First-principles data

Be4CdTe5 (I-4m2, no. 119)
functional: HSE06+D3
computed minimum direct band gap: 2.33 eV
bandgap calculated with spin–orbit coupling (SOC): 2.05 eV
crystallographic density Dx: 5.57 g/cm³
decomposition energy (negative if stable): 37 meV/atom

ordered HgTe0.25S0.75 (I-42m, no. 121)
functional: HSE06
computed minimum direct band gap: 0.19 eV

Al2SbAs (P-4m2)
functional: HSE06
computed minimum direct band gap: 1.33 eV
bandgap calculated with spin–orbit coupling (SOC): 1.14 eV

Na2Ni3O6 (C2/m, no. 12)
functional: r2SCAN+U
computed minimum direct band gap: 1.00 eV

BCu2InSe4 (I-4, no. 82)
functional: HSE06
computed minimum direct band gap: 1.77 eV
bandgap calculated with spin–orbit coupling (SOC): 1.68 eV
crystallographic density Dx: 5.67 g/cm³
decomposition energy (negative if stable): 24 meV/atom

LiCaN (Pnma)
functional: HSE06
computed minimum direct band gap: 2.43 eV

Cd6O8Pb (Fm-3m, no. 225)
functional: HSE06
computed minimum direct band gap: 1.28 eV

CsK(ClO4)2 (P21/m)
functional: r2SCANh
computed minimum direct band gap: 7.60 eV
bandgap calculated with spin–orbit coupling (SOC): 7.60 eV
crystallographic density Dx: 2.97 g/cm³
decomposition energy (negative if stable): 50 meV/atom

ordered InTe0.5Se0.5 (P-6m2, no. 187)
functional: HSE06
computed minimum direct band gap: 0.70 eV

O7Si2Sn2 (P-1, no. 2)
functional: HSE06
computed minimum direct band gap: 4.08 eV
bandgap calculated with spin–orbit coupling (SOC): 4.03 eV

Cl3MnTl (Pnma, no. 62)
functional: HSE06
computed minimum direct band gap: 5.25 eV
bandgap calculated with spin–orbit coupling (SOC): 5.08 eV

CuIn2PSe2 (I-4m2, no. 119)
functional: HSE06
computed minimum direct band gap: 0.81 eV
bandgap calculated with spin–orbit coupling (SOC): 0.75 eV
crystallographic density Dx: 5.30 g/cm³
decomposition energy (negative if stable): 2 meV/atom

MgSe3Zn2 (Cmc2_1, no. 36)
functional: HSEsol
computed minimum direct band gap: 2.82 eV
bandgap calculated with spin–orbit coupling (SOC): 2.68 eV
crystallographic density Dx: 4.61 g/cm³
decomposition energy (negative if stable): 18 meV/atom

Al2SiTe (I-42d, no. 122)
functional: HSE06+D3
computed minimum direct band gap: 1.51 eV
bandgap calculated with spin–orbit coupling (SOC): 1.39 eV
crystallographic density Dx: 3.43 g/cm³

O3SrZn2 (Immm, no. 71)
functional: r2SCAN0
computed minimum direct band gap: 4.84 eV
crystallographic density Dx: 6.09 g/cm³
decomposition energy (negative if stable): 31 meV/atom

O5SiSr3 (I4/mcm, no. 140)
functional: HSE06
computed minimum direct band gap: 5.59 eV
bandgap calculated with spin–orbit coupling (SOC): 5.56 eV

AgPt2Se3 (P-3m1, no. 164)
functional: HSE06
computed minimum direct band gap: 0.88 eV
bandgap calculated with spin–orbit coupling (SOC): 0.56 eV
crystallographic density Dx: 9.64 g/cm³
decomposition energy (negative if stable): -11 meV/atom

Ba2Bi2Te5 (P-3m1, no. 164)
functional: HSE06
computed minimum direct band gap: 0.88 eV

half-Heusler TiPtSn (F-43m)
functional: r2SCAN
computed minimum direct band gap: 1.67 eV

Cd2Zn2Te3Se (C2)
functional: HSEsol
computed minimum direct band gap: 1.69 eV
bandgap calculated with spin–orbit coupling (SOC): 1.44 eV
crystallographic density Dx: 5.81 g/cm³
decomposition energy (negative if stable): 25 meV/atom

BaBiFMn (P4/nmm, no. 129)
functional: HSE06
computed minimum direct band gap: 1.41 eV

O5SrV2 (Pmmn, no. 59)
functional: HSE06
computed minimum direct band gap: 3.32 eV
bandgap calculated with spin–orbit coupling (SOC): 3.28 eV

HgGe(PO4)2 (C2/m)
functional: HSE06
computed minimum direct band gap: 4.69 eV
crystallographic density Dx: 4.95 g/cm³
decomposition energy (negative if stable): -11 meV/atom

gamma-GaSe
functional: HSE06+D3
computed minimum direct band gap: 1.81 eV
crystallographic density Dx: 5.21 g/cm³
decomposition energy (negative if stable): -85 meV/atom
experiment: band gap = 2.0 eV; GaSe (hexagonal, layered): density = 5.03 g/cm³